DFT results

UGa (P-6m2, No. 187)
functional: HSE06
calculated band gap: 0.00 eV

AuNCO (Cmcm), at 8 GPa
functional: HSE06+D3
calculated band gap: 1.51 eV

Pb2I3Br (P-3m1)
functional: PBEsol
calculated band gap: 1.25 eV

ScInAlN3 (P3m1, No. 156), [0001] axis strained uniaxially by +1.2%
functional: HSE06
calculated band gap: 1.93 eV

LaPdSi2 (Cmcm, No. 63)
functional: HSE12+SOC
calculated band gap: 0.00 eV

Hf2Te3SeCl4 (Cm, No. 8), constrained to the Hf2Te3SCl4 lattice
functional: HSEsol
calculated band gap: 0.97 eV

Cu2ZnSnS3Se (Cc, No. 9)
functional: HSE06
calculated band gap: 0.00 eV

YAu3O6 (P-1, No. 2), constrained to the ScAu3O6 lattice
functional: HSE06
calculated band gap: 2.65 eV

TiSnSSe3 (Cm, No. 8), ε_biax = +2% in the (100) plane
functional: r²SCAN+D3(BJ)
calculated band gap: 0.00 eV

Y2IrPd3 (R-3m, No. 166), at 4 GPa
functional: HISS
calculated band gap: 0.00 eV

C14H14B2N2O12Pt (P-1), at 6 GPa
functional: rev-vdW-DF2
calculated band gap: 1.09 eV

CTe2 (carbon ditelluride) (P4_2/mnm, No. 136)
functional: DD-PBE0+SOC
calculated band gap: 1.26 eV

CdSnSi2O6 (R-3, No. 148)
functional: r²SCANh
calculated band gap: 2.25 eV

Nb4CrFe3 (P4/mmm)
functional: PBEsol
calculated band gap: 0.00 eV

Cs2LuScSe4 (R-3m, No. 166)
functional: PBEsol
calculated band gap: 1.33 eV

Zn2PN3 (Cmc2_1, No. 36), ε_biax = +1% in the (001) plane
functional: HSE06
calculated band gap: 4.08 eV
observed: unstrained Zn2PN3 (Cmc21): band gap 4.2 eV (powder, N K-edge X-ray emission and absorption spectroscopy)